Calculated properties

CsZnBr3 [C2/m, no. 12] by HSE06 => calculated Eg 4.97 eV
Ti2Fe3Ir [P63/mmc, no. 194] by r2SCAN => reflectivity (450 nm) 53 %, reflectivity (550 nm) 56 %, reflectivity (633 nm) 61 %, reflectivity (650 nm) 62 %
Pu2C3 (plutonium sesquicarbide) [I-43d, no. 220] by r2SCAN => interband contribution to ε2 at 3 eV 8.1, interband contribution to ε2 at 5 eV 7.9
Hg4TeSe2S [I-42m, no. 121] by r2SCAN+rVV10 => formation energy per atom -0.20 eV per atom
Ca3Ga2Ge4O14 (calcium gallogermanate) [C2, no. 5] by r2SCAN => formation energy per atom -2.35 eV per atom
KNpF6 [P-31c, no. 163] by HSE06 => calculated Eg^dir 3.57 eV
TiMo2Ga2 [P4/mbm] by r2SCAN => density of states at the Fermi level 0.37 per eV per atom
KAgHfTe3 [P21/m, no. 11] by r2SCAN+rVV10 => minimum Ag–Te interatomic distance 2.77 Å, minimum Hf–Te interatomic distance 2.82 Å, minimum K–Te interatomic distance 3.49 Å
LaPd7As2 [I4/mmm] by r2SCAN => Fermi-level DOS projected onto La 5d orbitals (per eV per La atom) 0.22, Fermi-level DOS projected onto La 4f orbitals (per eV per La atom) 0.020, Fermi-level DOS projected onto Pd 4d orbitals (per eV per Pd atom) 0.28, Fermi-level DOS projected onto As 4s orbitals (per eV per As atom) 0.061, Fermi-level DOS projected onto As 4p orbitals (per eV per As atom) 0.55
Sc2CuZn [Cmcm, no. 63] by r2SCAN => minimum Sc–Cu interatomic distance 2.72 Å, minimum Sc–Zn interatomic distance 2.79 Å
CaCuScTe2S [Cmcm, no. 63] by r2SCAN shifted to the HSE06 gap => refractive index at 589 nm for light polarized along a 3.29, b-axis refractive index at 589 nm 3.55, c-axis refractive index at 589 nm 3.44
Cu3Se2 [R3m, no. 160] by r2SCAN => mean atomic volume 17.9 Å^3/atom; vs lab value: Cu3Se2 (P-421m): volume = 17.54 Å³/atom (diffraction)